Crystal & Symmetry & Case & expt. & Functional & Remark & Highest zone-center phonon [cm-1] \\
\hline
TiSiC2 & R3m & - & - & SevenNet-0 (machine-learned potential) & without LO-TO splitting & 701 \\
ordered Ge0.5Si0.5O2 & Cmmm, #65 & under uniaxial strain of +2.4% in the [001] direction & - & MACE-MPA-0 (machine-learned potential) & without LO-TO splitting & 852 \\
trigonal Te & P3121, #152 & under uniaxial strain of -4.5% in the [1-100] direction, other dimensions fixed & unstrained Te (P3221): highest zone-centre phonon = 142 cm⁻¹ (Raman) & PBE+D3(BJ) & without LO-TO splitting & 131 \\
L12 LaPb3 & Pm-3m, #221 & - & - & AM05 & without LO-TO splitting & 115 \\
half-Heusler LiMgAs & - & - & - & GGA-PBE & without LO-TO splitting & 312 \\
HfSSe & P2/m & -0.5% uniaxial strain along [001] & - & PBE+D3(BJ) & without LO-TO splitting & 311 \\
ordered Mg0.75Zn0.25S & Pm-3m, #221 & - & - & RPBE & without LO-TO splitting & 286 \\
Pt2PdNiSi4 & Pm, #6 & - & - & PET-OMat-S (machine-learned potential) & without LO-TO splitting & 412 \\
CaMg2Bi2 & P-3m1, #164 & under uniaxial strain of -4.5% in the [11-20] direction & - & GGA-PBEsol & without LO-TO splitting & 235 \\
WVN2 & Imm2, #44 & - & - & PET-OMat-S (machine-learned potential) & without LO-TO splitting & 657 \\
ordered InCl0.5I0.5 & Amm2, #38 & - & - & rVV10 & without LO-TO splitting & 118 \\
HgMg3S3Se & P3m1 & - & - & GGA-PBE & without LO-TO splitting & 358 \\
BN & - & 2D sheet & - & rSCAN & without LO-TO splitting & 1379 \\
Cs2FCl & P4/mbm, #127 & - & - & vdW-DF-C09 & without LO-TO splitting & 236 \\
rock-salt LiCl & Fm-3m & +2.4% biaxial strain in the (110) plane & LiCl (Fm-3m): highest zone-centre phonon = 201 cm⁻¹ (film, far-infrared transmission) & GGA-PBEsol & without LO-TO splitting & 199 \\
TlAlPAs & R3m, #160 & - & - & PET-OMAD-S (machine-learned potential) & without LO-TO splitting & 403 \\